Task: estimate the r2SCAN result for Mn3Ni (P63/mmc, hexagonal).
Answer: volume 13.0 Å³ per atom

Task: estimate the r2SCAN result for Hg3Al2Se6 (R3, rhombohedral).
Answer: volume 27.9 Å³ per atom

Task: estimate the r2SCAN result for Sc4Ni3Pb4 (R3, rhombohedral).
Answer: volume 22.5 Å³ per atom

Q: What does r2SCAN give for SnV2O6 (P-31m, trigonal)?
A: The volume is 10.4 Å³ per atom.

Q: What does r2SCAN give for Ni2PdP (I-4, tetragonal)?
A: The volume is 11.8 Å³ per atom.

Task: estimate the r2SCAN+rVV10 result for BaIr2In3 (P6/mmm, hexagonal).
Answer: volume 23.2 Å³ per atom

Task: estimate the r2SCAN result for B1 LaN.
Answer: volume 18.7 Å³ per atom
As measured, LaN (Fm-3m) has a volume of 18.30 Å³/atom (diffraction).

Task: estimate the r2SCAN result for ordered Sc0.25Ga0.75N (Cm, monoclinic).
Answer: volume 12.1 Å³ per atom